Dy2Pt7In16 (Cmmm): calculated and measured properties

Volume: calculated: r2SCAN 21.7 Å³/atom | measured: 21.27 Å³/atom (diffraction)